First-principles data

Experiment gives Ru (P63/mmc) a shear modulus of 176 GPa and a Young's modulus of 414 GPa (annealed). At the optB88-vdW level, Ru (space group Fm-3m) shows a DOS within ~0.2 eV of E_F of 1.117 states/eV per atom, a ⟨v_F⟩ of 6.838 10⁵ m/s, a Hill-averaged shear modulus G_H of 183.9 GPa, a Young's modulus E in the Hill approximation of 460.3 GPa, a stiffness matrix element C11 of 474.5 GPa and a stiffness matrix element C12 of 226.2 GPa.

According to SevenNet-l3i5 (machine-learned potential), LuTiSeO₆ (space group P312) (external pressure of 12 GPa) has an atomic volume of 11.1 Å^3/atom.

According to HSE06, VS (space group Cmcm) has a calculated E_g of 0.00 eV.

At the LDA level, CdMnS2 (space group Cm) (+2.4% uniaxial strain along [100], other dimensions held) (remark: doubtful) shows a direction-averaged hole mass m_h (harmonic mean) of 0.780 m_e.

At the PBE+U level, Ag₂VCrO₄ (space group P2/c) shows an atomic volume of 12.8 Å^3/atom.

At the rev-vdW-DF2 level, MoReTe₄ (space group P-6m2) shows an atomic volume of 25.5 Å^3/atom.

At the PET-MAD-S 1.6 (machine-learned potential) level, Ge₅C₇ (space group Cm) shows an atomic volume of 11.3 Å^3/atom.

According to GGA-PBEsol, Hf₂ZrMoN₄ (space group P-6m2) (ordered P-6m2 structure with 0% unlike-atom pairs) has a theoretical density of 10.92 g/cm³, a mean nearest-neighbour (NN) spacing of 2.241 angstrom, a unit-cell parameter a of 3.055 angstrom and a lattice constant c of 22.58 angstrom.

According to GGA-PBE, Ni₂MnTl (space group Fm-3m) has a heat of formation of 0.15 eV atom⁻¹.

In the lab, unstrained NbP (non-centrosymmetric body-centred tetragonal (NbAs type), I41md) shows a highest zone-centre phonon of 389.2 cm⁻¹ (single crystal, 300 K, polarized micro-Raman). At the GGA-PBEsol level, NbP (space group I41md) (+1.5% biaxial strain in the (100) plane) (remark: without LO-TO splitting) shows a highest optical phonon frequency at Γ of 384 1/cm.

At the PET-MAD-S 1.6 (machine-learned potential) level, W6GaAl (space group Pm-3) (+2.4% uniaxial strain along [110], other dimensions held) shows an E_strain of 10.05 meV atom⁻¹ and an axial stress under uniaxial loading (tensile positive) of 8.612 GPa.

Experimentally, NaNbO2 (P63/mmc) has a volume of 11.01 Å³/atom (diffraction). According to GGA-PBE, NaNbO₂ (space group P6₃/mmc) has an atomic volume of 11.2 Å^3/atom.

According to PET-OMat-S (machine-learned potential), Cr₂ZrTiN₄ (space group Pmm2) has an atomic volume of 9.9 Å^3/atom.

According to GGA-PBE, MgZn4O5 (space group R3m) has a unit-cell parameter a of 3.267 angstrom, a lattice constant c of 39.90 angstrom, a theoretical density of 4.941 g/cm³, a mean nearest-neighbour (NN) spacing of 1.996 angstrom, a distance from oxygen to the closest atom in its first coordination shell of 1.985 angstrom and a longest O bond length in the first coordination shell of 2.007 angstrom.

At the PET-OMAD-S (machine-learned potential) level, Ba₃SrZr₂Nb₂O₁₂ (space group I4mm) (-0.5% [001] uniaxial strain) shows an atomic volume of 13.9 Å^3/atom.

At the MACE-MPA-0 (machine-learned potential) level, KScTi₂O₆ (space group Amm2) (remark: without LO-TO splitting) shows a highest optical phonon frequency at Γ of 790 1/cm.